First-principles data

| Compound | Space group | Case | Method | V/N [Å³/atom] | experiment |
|---|---|---|---|---|---|
| trigonal ScGe2GaTe5 | P3m1, trigonal | - | rev-vdW-DF2 | 27.9 | - |
| beta-tin(IV) nitride | - | - | CHGNet 0.3.0+D3(BJ) (machine-learned potential) | 17.0 | - |
| monoclinic Cd6SSe5 | C2/m, monoclinic | - | PET-OMat-S (machine-learned potential) | 23.3 | - |
| Nd2CuO4-type PdLa2O4 | - | under 2 GPa pressure | PBE | 14.9 | PdLa2O4 (I4/mmm) at ambient pressure: volume 14.82 Å³/atom (diffraction) |
| NaLaScNbO6 | C2/m | +1% uniaxial strain along [100] | PET-OMAD-S+D3(BJ) (machine-learned potential) | 12.5 | - |
| cubic ordered Mg0.75Zn0.25O | Pm-3m, cubic | - | PET-MAD-S 1.6 (machine-learned potential) | 9.4 | - |
| monoclinic Ni2PdFe3 | C2/m, monoclinic | -2% (001) biaxial strain | EAM (force field) | 11.8 | - |
| monoclinic Co2Fe | C2/m, monoclinic | +1.5% (001) biaxial strain | MEAM (force field) | 11.4 | - |
| BaCaZr2O6 | Imm2 | - | PET-OMat-S+D3(BJ) (machine-learned potential) | 14.0 | - |
| orthorhombic MoVN2 | Pmm2, orthorhombic | - | MACE-MPA-0 (machine-learned potential) | 9.4 | - |
| NiAs-type CrTe | P63/mmc | -1% uniaxial strain along [11-20] | r2SCAN | 23.7 | unstrained CrTe (P63/mmc): volume 21.31 Å³/atom (diffraction) |
| Pb2SnSe3 | I4/mmm | at 2 GPa | rSCAN | 27.6 | - |